Ca2TiSiO6 (Fm-3m): calculated and measured properties

Shear modulus. Measurements give 109 GPa (ultrasonic interferometry). Calculations give 139 GPa with r2SCAN.

Lattice constant a. Experiment gives 7.41 Å (298 K, synchrotron powder X-ray diffraction). Calculations give 7.413 Å with r2SCAN, 7.481 Å with PBE and 7.405 Å with PBEsol.

Bulk modulus. Measurements give 185 GPa (in situ X-ray diffraction equation of state) and 188 GPa (ultrasonic interferometry). Calculations give 218 GPa with r2SCAN.

Volume. Measurements give 10.17 Å³/atom (diffraction). Calculations give 10.14 Å³/atom with PET-OMAD-S (machine-learned potential), 10.45 Å³/atom with PW91, 10.21 Å³/atom with MACE-MPA-0+D3(BJ) (machine-learned potential), 10.14 Å³/atom with PBEsol, 10.09 Å³/atom with r2SCAN+D3(BJ), 9.888 Å³/atom with LDA, 10.18 Å³/atom with r2SCAN, 10.12 Å³/atom with r2SCAN+rVV10, 10.2 Å³/atom with r2SCAN+U, 10.1 Å³/atom with r2SCANh, 10.47 Å³/atom with PBE, 10.49 Å³/atom with PET-OMat-S (machine-learned potential) and 10.49 Å³/atom with rigid-ion Morse (force field).